InGaAl2B2Sb6 (P1)
functional: r²SCAN
average nearest-neighbor distance around In (CN = 4): 2.749 Å

Mg6Pt2Ag (P-3m1), (10-10) surface, 4.0 Å film
functional: WC
remark: doubtful: it includes the strain energy of another functional's geometry
E_surf: 1.14 J m-2

ordered Ga0.5Al0.5P0.75As0.25 (P3m1, no. 156), (11-20)-oriented surface, 9.7 Å film
functional: HSE06
E_surf: 0.77 J m-2

CaNi2O5 (Pmmn, no. 59), (100)-oriented surface, 3.6 Å film
functional: r²SCAN
magnetization M: 0.25 μB per atom

WSTe (Pmma), sheet, 3 layers
functional: r2SCAN+D3(BJ)
IP: 4.91 eV

Co5Ni3 (Cmmm), Mn substituting for Co (site 1 of 3), 1 in 20
functional: GGA-PBEsol
electronic DOS in a window of about ±0.4 eV centered on the Fermi energy: 1.160 states/eV per atom
spin polarization near EF: -56.50 %
cell spin magnetic moment: 41.8 Bohr magnetons
maximum spin magnetic moment on a single atom: 2.700 Bohr magnetons

Ru2Co3Cu5 (P-6m2), Ag substituting for Cu (site 1 of 3), 6.67% Ag
functional: r²SCAN
electronic DOS in a window of about ±0.4 eV centered on the Fermi energy: 0.672 states/eV per atom
spin polarization near EF: -9.12 %
cell spin magnetic moment: 15.58 Bohr magnetons
maximum spin magnetic moment on a single atom: 1.846 Bohr magnetons

Zn5S2SeTe2 (Cm)
functional: Stillinger-Weber (force field)
bulk modulus K: 84 GPa

Te4O9 (R-3), Fe substituting for Te (6-fold site), 1 in 8
functional: HLE17
theoretical energy of the lowest unoccupied state relative to the highest occupied state: 0.000 eV

Sr3Rh7Cu2 (C2/m, no. 12), v_Cu⁰ defect, 36-atom cell, from the pure elements
functional: HSE06
remark: doubtful: it includes the strain energy of another functional's geometry
defect formation energy: 1.18 eV

CsCdN3O6 (R3, no. 146), H_i⁰ defect, 33-atom cell, from the pure elements
functional: optB88-vdW
remark: doubtful: it includes the strain energy of another functional's geometry
defect formation energy: 0.57 eV

orthorhombic AgAlO2, Li_Ag defect, 1 in 8
functional: DSH
theoretical largest energy gap near the Fermi level: 3.930 eV
theoretical energy of the lowest unoccupied state relative to the highest occupied state: 3.930 eV
measured: undoped AgAlO2 (Pna21): band gap 2.83 eV

Cd2SnSe4 (I-4)
functional: HSE06
formation energy: -0.59 eV per atom

BaZn2GeSi (I4mm), neutral Ge vacancy, 25-atom cell, from the pure elements
functional: r2SCAN+SOC
defect formation energy: 1.77 eV

Ba3PtAs4 (C2/m, no. 12), Co_Pt defect, 1 in 5
functional: r²SCAN
cell parameter a: 7.750 Å
b-axis lattice constant: 16.27 Å
c lattice constant: 5.143 Å
average bond length at the dopant site (4 nearest neighbors): 2.416 Å
relative change in volume per atom: -0.293 %

SrPdAuSi2 (I-4m2, no. 119)
functional: r2SCAN+rVV10
electronic DOS in a window of about ±0.2 eV centered on the Fermi energy: 0.417 states/eV per atom

AgCu8Se6 (R-3)
functional: HSE06
electronic DOS in a window of about ±0.4 eV centered on the Fermi energy: 0.413 states/eV per atom

V3Mo2Cr4 (P-3m1, no. 164)
functional: N12
remark: doubtful: it includes the strain energy of another functional's geometry
formation energy: -0.06 eV per atom

Ba2HfS4 (P21/m), neutral S vacancy (site 3 of 3), 28-atom cell, from the pure elements
functional: GGA-PBEsol
defect formation energy: 4.14 eV

BeCdSnPbAs4 (C2, no. 5)
functional: HSE06
theoretical energy band gap: 0.34 eV

WRu3Al2, slab cut parallel to the (110) plane, about 8 Å thick ({110} on the underlying cubic axes)
functional: GGA-PBEsol
vacuum work function: 4.91 eV

TiMnTe4 (P-3m1, no. 164), P_Te defect (next to 3 Ti), 1 in 16
functional: rVV10
electronic DOS in a window of about ±0.4 eV centered on the Fermi energy: 0.556 states/eV per atom
spin polarization near EF: -11.21 %
cell spin magnetic moment: 11.08 Bohr magnetons
maximum spin magnetic moment on a single atom: 3.039 Bohr magnetons

ZrSn2PtSe8 (C2, no. 5)
functional: rVV10
lowest zone-center optical phonon frequency (negative if imaginary): -63.90 cm^-1

ordered Hf0.75Ti0.25S2 (R-3m, no. 166), La_Hf defect, 1 in 12
functional: r2SCAN+D3(BJ)
substitutional energy: 1.31 eV